First-principles data

LDA gives PtBaSi3 (I4mm) a cell volume per atom of 19.0 Å3/atom.
EAM (force field) predicts that Cu4Ag2Pt (I4/mmm) (remark: doubtful: it relaxed to a cell whose proportions differ from the given one's by over 8%) has a cell volume per atom of 15.3 Å3/atom.
LDA gives ordered In0.75Al0.25P0.75As0.25 (Pmm2) a cell volume per atom of 24.2 Å3/atom.
CHGNet 0.3.0 (machine-learned potential) gives yttrium niobate (YNbO4) (P2/c) (+2.4% uniaxial strain along [100]) a cell volume per atom of 12.8 Å3/atom. Experiment gives unstrained YNbO4 (C2/c) a volume of 12.22 Å³/atom (diffraction).
PET-OMat-S (machine-learned potential) gives CsRb2As (Fm-3m) a cell volume per atom of 41.4 Å3/atom.
WC predicts that MgCa2H6 (P-3m1) has a cell volume per atom of 10.1 Å3/atom.
PBEsol predicts that gamma-nickel orthosilicate (+1.5% biaxial strain in the (111) plane) has a cell volume per atom of 9.3 Å3/atom. In experiments on unstrained Ni2SiO4 (Fd-3m), the volume is 9.30 Å³/atom (293 K, diffraction).
vdW-DF2 gives TaW2MoAs4 (Pmm2) a cell volume per atom of 18.2 Å3/atom.
rVV10 predicts that 1T-silicon ditelluride has a cell volume per atom of 28.7 Å3/atom.
PET-MAD-S 1.6 (machine-learned potential) predicts that CdInLa2 (P4/mmm) has a cell volume per atom of 30.2 Å3/atom.
r2SCAN+rVV10 predicts that MnYF6 (Fm-3m) has a cell volume per atom of 17.0 Å3/atom.
LDA predicts that AlInCa (P-62m) has a cell volume per atom of 23.3 Å3/atom.
SOGGA predicts that BiFrBr6 (R-3) has a cell volume per atom of 34.8 Å3/atom.
PET-OMat-S+D3(BJ) (machine-learned potential) predicts that Zr3SSe5 (P3m1) (+2% biaxial strain in the (0001) plane) has a cell volume per atom of 24.6 Å3/atom.
HSE06 gives IrPbKH6 (F-43m) a cell volume per atom of 12.7 Å3/atom.
MS0 predicts that NbMo3 (Fm-3m) has a cell volume per atom of 16.0 Å3/atom.
HSE06 gives PtMo3Nb2Ta2 (Pmmm) a cell volume per atom of 16.5 Å3/atom.
SevenNet-l3i5 (machine-learned potential) predicts that Ge2Si (I4/mcm) has a cell volume per atom of 18.3 Å3/atom.
GFN1-xTB (tight binding) gives B4N2PAs (P3m1) a cell volume per atom of 9.4 Å3/atom.
rSCAN gives Ni3Mo (P63/mmc) a cell volume per atom of 11.6 Å3/atom. As measured, Ni3Mo (Pmmn) has a volume of 11.90 Å³/atom (diffraction).
HSE06 gives bismuth oxyselenide (Bi2O2Se) (I4/mmm) (-3% biaxial strain in the (110) plane) a cell volume per atom of 17.6 Å3/atom. In the lab, unstrained Bi2O2Se (I4/mmm) shows a volume of 18.49 Å³/atom (diffraction).
PET-MAD-S 1.6 (machine-learned potential) predicts that ordered Cd0.25Hg0.375Zn0.375Te (P3m1) has a cell volume per atom of 32.8 Å3/atom.
LDA predicts that ordered In0.6Al0.4P0.4Sb0.6 (R3m) has a cell volume per atom of 28.0 Å3/atom.
mBEEF predicts that zinc-blende strontium oxide has a cell volume per atom of 22.1 Å3/atom. In experiments on SrO (Fm-3m), the volume is 17.19 Å³/atom (298 K, diffraction).